Simulation summary

With DFT (PBE), we obtain for Cu2PbO2 (C2/c) an atomic volume of 15.7 Å^3/atom. When it is measured, the volume is 15.08 Å³/atom (diffraction).
Calculations on cubic gallium monoarsenide (No. 225) (same cell size and shape as InAs) with GFN1-xTB (tight binding) yield a polycrystalline longitudinal sound velocity of 3.995 km s⁻¹, a transverse elastic wave velocity in the polycrystal of 1.852 km s⁻¹ and an elastic Debye temperature θD of 230.7 K. As measured, unstrained GaAs (F-43m) has a transverse speed of sound of 3.35 km/s (single crystal, 300 K, piezoelectrically active shear mode). As measured, unstrained GaAs (cubic, F-43m) has a longitudinal speed of sound of 5.2 km/s. As measured, unstrained GaAs (phase not stated) has a Debye temperature of 353 K (single crystal, 100 K, calorimetric).